Computed values

formula & space group & theory & cell volume per atom [A^3/atom] & measured \\
\hline
Al1 Ga2 Sb3 & #156 & PET-OMat-S (machine-learned potential) & 30 & - \\
cubic ZrO2 & Fm-3m & DFT (PBE) & 11 & volume = 10.99 Å³/atom (diffraction) \\